LaSnSb2 (P4/mmm) by r2SCAN+rVV10 => C_abs/V of a small sphere in water (400–700 nm) 15 μm²/μm³, C_abs/V of a small sphere in water (700–1350 nm) 3.3 μm²/μm³
Y2FeRhGa4 (Amm2) by DFT (r2SCAN) => Y 4d electron count per atom (filled states) 2.1, Y 4d-band center vs. E_F (occupied states) -2.41 eV, Fe 3d electron count per atom (filled states) 6.6, Fe 3d-band center vs. E_F (occupied states) -2.71 eV, Rh 4d electron count per atom (filled states) 8.4, Rh 4d-band center vs. E_F (occupied states) -2.46 eV
CaP2O6 (P21/c) by DFT (r2SCAN) => c-axis hole effective mass 4.0 m0, hole effective mass along the b axis 18 m0
PbCrTeO6 (C2) by DFT (r2SCAN) => energy offset ΔE to the next same-spin valence band 0.26 eV
YTi2Si4 (Immm) by DFT (r2SCAN) => ⟨q_Bader⟩(Y) 1.55 e, ⟨q_Bader⟩(Ti) 1.27 e, ⟨q_Bader⟩(Si) -1.02 e
Ca2InSn2 (P4/mbm) by DFT (r2SCAN) => resistivity–mean free path product along the worst axis 26.1 ×10⁻¹⁶ Ω m²
Cs7Ca4(N3)15 (P-1) by DFT (r2SCAN) => NN N–N separation 1.16 Å, nearest-neighbour bond length d(Ca–N) 2.38 Å, nearest-neighbour bond length d(Cs–N) 3.20 Å
Mn2TiGa (P4/mmm) by DFT (r2SCAN) => reflectivity at 450 nm 49 %, reflectivity at 550 nm 55 %, reflectivity at 633 nm 55 %, reflectivity at 650 nm 55 %
CeNiNpO6 (P-31c) by hybrid DFT (HSE06) => computed minimum direct band gap 3.00 eV
ScSbO3 (R3m) by DFT (r2SCAN) => energy above the ground-state hull 67 meV per atom, crystal binding energy relative to isolated atoms 5.58 eV per atom, ρ_calc 4.82 g/cm^3, spin-orbit-corrected formation energy per atom -2.558 eV per atom
Ta2NbMn9 (P1) by DFT (r2SCAN) => single-crystal elastic constant C11 248 GPa, single-crystal elastic constant C12 31.0 GPa, single-crystal elastic constant C13 27.5 GPa, single-crystal elastic constant C22 232 GPa, single-crystal elastic constant C23 36.0 GPa, single-crystal elastic constant C33 236 GPa
RhPdAuBi (F-43m) by DFT (r2SCAN) => ⟨q_Bader⟩(Rh) -0.19 e, ⟨q_Bader⟩(Pd) -0.14 e, ⟨q_Bader⟩(Au) -0.32 e, ⟨q_Bader⟩(Bi) 0.65 e
Cs3Rb3Te2Se4 (P-62m) by r2SCAN+rVV10 shifted to the HSE06 gap => n(0) 1.96, optical dielectric constant 3.83, real part of the complex refractive index at 589 nm 2.08, optical birefringence (λ → ∞) 0.389, double refraction for 589 nm light 0.517, threshold energy for direct absorption of 1 per micrometer 3.34 eV
RbHgSbSe3 (P21/c) by r2SCAN+rVV10 shifted to the HSE06 gap => n(0) 2.67, optical dielectric constant 7.14, real part of the complex refractive index at 589 nm 3.04, optical birefringence (λ → ∞) 0.302, double refraction for 589 nm light 0.451, threshold energy for direct absorption of 1 per micrometer 2.32 eV
BaAuGaGe2 (I-4m2) by DFT (r2SCAN) => NN Ge–Ge separation 2.59 Å, nearest-neighbour bond length d(Au–Ge) 2.68 Å, nearest-neighbour bond length d(Ga–Ge) 2.68 Å, nearest-neighbour bond length d(Ba–Au) 3.51 Å
Sr3Ir2O7 (P2/c) by DFT (r2SCAN) => m_e* 5.30 m0
BaCo2AsP (I4mm) by DFT (r2SCAN) => V/N 18.7 Å³/atom
calcium tetrafluoroborate (C2/c) by hybrid DFT (HSE06) => computed band gap 10.65 eV
Ca3Au4Ge2 (C2/m) by DFT (r2SCAN) => D(E_F) with spin-orbit interaction 0.41 per eV per atom
Ba6O3NF2 (C2/m) by DFT (r2SCAN) => nearest-neighbour bond length d(Ba–O) 2.68 Å, nearest-neighbour bond length d(Ba–N) 2.75 Å, nearest-neighbour bond length d(Ba–F) 2.85 Å
YAg5Zn2 (Immm) by DFT (r2SCAN) => Y 4d electron count per atom (filled states) 2.3, Y 4d-band center vs. E_F (occupied states) -1.88 eV, Ag 4d electron count per atom (filled states) 9.9, Ag 4d-band center vs. E_F (occupied states) -4.97 eV, Zn 3d electron count per atom (filled states) 10, Zn 3d-band center vs. E_F (occupied states) -7.62 eV
RbBe2(BO3)F2 (R-3c) by DFT (r2SCAN) => V/N 12.5 Å³/atom; vs lab value: RbBe2(BO3)F2 (C2): volume = 12.54 Å³/atom (diffraction)
KAgBr4 (C2/c) by hybrid DFT (HSE06) => computed minimum direct band gap 1.40 eV, bandgap calculated with spin–orbit coupling (SOC) 1.35 eV
BaPH (R3m) by DFT (r2SCAN) => energy above the ground-state hull 0.0 meV per atom, crystal binding energy relative to isolated atoms 3.50 eV per atom, ρ_calc 3.76 g/cm^3